## SrPdAgSi2 [I-4m2], (100) surface, 4.3 Å film
DFT (PBEsol) results
average DOS within approximately ±0.2 eV of the Fermi level: 0.472 states/eV per atom

## FePd8 [#139]
hybrid DFT (HSE06) results
maximum site-projected spin moment: 3.844 μB

## IrPt2AgO6 [R3]
optB86b-vdW results
heat of formation: -0.5 eV atom⁻¹

## SrPtZn [#129]
PET-MAD-S 1.6 (machine-learned potential) results
remark: without LO-TO splitting
highest-frequency Γ mode without LO–TO splitting: 174 cm^-1

## BaSbAsO6 [P312], (11-20) surface, 5.1 Å film
DFT (r2SCAN) results
nearest-neighbor distance averaged over all atoms: 1.880 Å
distance between the top and bottom atomic planes of the slab: 5.011 Å
shortest interatomic distance d_min: 1.649 Å

## KRhSe2 [#160], (11-20) slab, thickness t = 7.7 Å
r²SCAN+D3(BJ) results
CBM depth below vacuum: 3.2 eV

## CdIn15Se16 [#156]
rVV10 results
remark: doubtful: the moment doesn't fit the electron count, so bands are partly filled on this k-mesh
theoretical energy gap between occupied and unoccupied states: 0.000 eV

## Mg2PN3 [#36], point defect Se_P, 1 in every 6 substituted
DFT (PBEsol) results
net spin magnetization integrated over the cell: 1 μB
maximum site-projected spin moment: 0.292 μB

## MgPt5Ga [#123]
AM05 results
average DOS within approximately ±0.4 eV of the Fermi level: 0.776 states/eV per atom

## WFe4Zn [#216]
PBEsol+DMFT results
largest long-lived d-shell local moment in the paramagnetic state: 0.919 μB
largest instantaneous d-electron local moment: 1.984 μB

## Sc6Ru5Ge [Immm], (001) surface, 6.7 Å film
PBEsol+DMFT results
theoretical electronic band gap: 0.0 eV

## TiIn2 [#65]
hybrid DFT (HSE06) results
remark: doubtful: it includes the strain energy of another functional's geometry
heat of formation: -0.1 eV atom⁻¹

## Sr3GeO [Pnma]
MACE-MPA-0 (machine-learned potential) results
average volume per atom: 26 Å³/atom
measured: volume 25.73 Å³/atom (diffraction)

## MgLaAgIn [#216], point defect Sn_In, 1 in every 8 substituted
DFT (r2SCAN) results
unit-cell parameter a: 7.369 Å
average of the 8 shortest interatomic distances from the doping site: 3.185 Å
volumetric strain based on volume per atom: 0.104 %

## ordered Fe2CoSi0.25Ge0.75 [#215]
MACE-MPA-0 (machine-learned potential) results
average volume per atom: 12 Å³/atom

## SnMoSe4, point defect Te_Se (next to 2 Mo and 1 Sn) in a sheet, 1 in every 24 substituted
DFT (PBEsol) results
remark: doubtful
work function φ: 5.3 eV